DFT results

Formula & Space group & Theory & Volume [Å³/atom] & expt. \\
\hline
tetragonal LaIrGeN & P4/nmm & r2SCAN+SOC & 17.5 & - \\
rhombohedral intermetallic KMg4Bi3 & R-3m & r2SCAN & 32.1 & - \\
In2Ga2N3As & Cm & PET-OMat-S (machine-learned potential) & 16.6 & - \\
orthorhombic niobium tungsten carbide (NbW3C4) & Fmm2 & PET-OMat-S (machine-learned potential) & 10.8 & - \\
Hg4BeSTe4 & Cm & r2SCAN & 30.9 & - \\
orthorhombic rubidium silver oxide (RbAgO2) & Pmmm & r2SCAN & 17.3 & - \\
rhombohedral rubidium gadolinium selenide (RbGdSe2) & R-3m & PBEsol & 30.2 & volume 30.84 Å³/atom (153 K, diffraction) \\
orthorhombic intermetallic MnRh6Al5 & Cmmm & MACE-MPA-0 (machine-learned potential) & 13.7 & - \\